Computed values

Mg4Bi2O in I4/mmm was studied in MACE-MPA-0 (machine-learned potential), where its lowest optical-branch frequency at the BZ center (negative for an imaginary mode) equals 54.68 cm-1.

Within MACE-MPA-0 (machine-learned potential), Co₅Ge in P3̄m1 is found to have a volume per atom of 11.4 Å3/atom.

Within PBEsol+DMFT, Ti₆ZnSn in P4/mmm (-1.5% biaxial strain in the (001) plane) is found to have a max. long-lived d moment (PM state) of 0.249 Bohr magnetons, a max. instantaneous d moment of 1.709 Bohr magnetons and a quasiparticle mass renormalization of 1.289.

Within r2SCAN+D3(BJ), CO₂ in Pbcn (at 8 GPa) is found to have a volume per atom of 10.4 Å3/atom. In experiments on CO2 (Pa-3) at ambient pressure, the volume is 14.82 Å³/atom (150 K, diffraction).